First-principles data

DFT-PBEsol predicts that trigonal RaSr₂Cd₆As₆ in #162 has a cell volume per atom of 26.1 Å³/atom. DFT-r2SCAN gives orthorhombic CrAs₂ (chromium diarsenide) in #34 (10 GPa) a maximum atom-resolved spin moment of 2.585 μB. DFT-PBEsol predicts that cubic AgSn in #221 has a cell volume per atom of 21.3 Å³/atom. DFT-r2SCAN predicts that triclinic MgGaBSe₂STe in #1 (remark: doubtful) has a reciprocal of the direction-averaged inverse hole effective mass of 1.107 m₀. DFT-r2SCAN predicts that B2 IrAl in #221 has a N(E) within ~0.2 eV of EF of 0.256 states/eV per atom. MACE-MPA-0 (machine-learned potential) predicts that TiHfIn in P4/nmm has a lowest zone-center optical phonon frequency (negative if imaginary) of 70.55 cm-1. Measurements on MgMoO4 (C2/m) find a band gap of 4.97 eV (single crystal, optical absorption edge). DD-r2SCANH gives wolframite-type magnesium molybdate a calculated E_gap of 4.57 eV. optB88-vdW gives tetragonal CaAgCl₄ in #140 a cell volume per atom of 24.5 Å³/atom. HISS predicts that orthorhombic Mg₄NiRhRu₂Sb₄ in #23 has a calculated E_gap of 0.00 eV. MACE-MPA-0 (machine-learned potential) gives tetragonal NaAgGa₂S₄ in #121 a formation energy per atom of -0.70 eV per atom. rSCAN predicts that monoclinic Sr₂CuSb₂O₈ in #12 (remark: doubtful: it includes the strain energy of another functional's geometry) has a formation energy per atom of -1.85 eV per atom. DFT-PBEsol gives monoclinic Pd₅Ni in #12 an average Ni-site bond length (12 nearest neighbors) of 2.701 angstrom. DFT-HSE06 predicts that cubic ZrMnCoSn in #216 (remark: without LO-TO splitting) has a highest phonon wavenumber at q = 0 (without LO–TO splitting) of 263 cm-1. vdW-DF3-opt1 gives orthorhombic Cs₃RbPd₂H₄ in #38 a cell volume per atom of 24.5 Å³/atom. TPSS gives trigonal BaAgAlF₆ in #149 (6 GPa) an average electron effective mass of 0.60 m₀. DFT-r2SCAN predicts that tetragonal Au₂CdZn in #123 has a cell volume per atom of 17.2 Å³/atom. r2SCAN+D3(BJ)-ATM predicts that monoclinic C₁₆H₁₀ZnN₄S₄ in #5 (-1% equibiaxial strain in (010)) has a reciprocal of the direction-averaged inverse hole effective mass of 4.072 m₀, a strain energy of 0.115 meV per atom and an average in-plane normal stress (+ tensile, − compressive) of -0.175 GPa. PBEsol+U gives Ba2FePbO6 in Fm-3m (at 6 GPa) (remark: not the ground state) a N(E) within ~0.2 eV of EF of 0.130 states/eV per atom, a spin polarization near the Fermi level of 97.79 % and a maximum atom-resolved spin moment of 3.670 μB. PET-MAD-S 1.6 (machine-learned potential) gives tetragonal Y₂ScInP₄ in #119 (remark: without LO-TO splitting) a highest phonon wavenumber at q = 0 (without LO–TO splitting) of 301 cm-1. DFT-PBEsol gives tetragonal HfTiNbSn in #99 a bulk modulus of 129 GPa. DFT-r2SCAN gives NaInHfF6 in P312 (+1% biaxial strain in the (10-10) plane) a strain energy of -0.032 meV per atom and an average in-plane normal stress (+ tensile, − compressive) of 0.247 GPa. Experimentally, InGaO3 (P63/mmc) has a = 3.31, c = 12.039 Å (diffraction). DFT-HSE06 gives hexagonal InGaO3 in P63/mmc an a-axis lattice constant of 3.320 angstrom, a lattice constant c of 12.06 angstrom, a ρ of 6.707 g/cm³, an avg. NN distance rNN of 1.990 angstrom, a smallest first-neighbour distance of gallium of 1.917 angstrom and a longest center-to-vertex distance in the Ga coordination polyhedron of 1.964 angstrom. Experiment gives VO2 (monoclinic M1, P21/c) a bulk modulus of 213 GPa (300 K, high-pressure powder XRD). vdW-DF2 gives cubic VO₂ (vanadium dioxide) in #225 (in the WO₂ lattice) a bulk modulus of 122 GPa. DD-r2SCANH+SOC gives C8H4Cl2O2 in C2/c a calculated E_gap of 6.13 eV.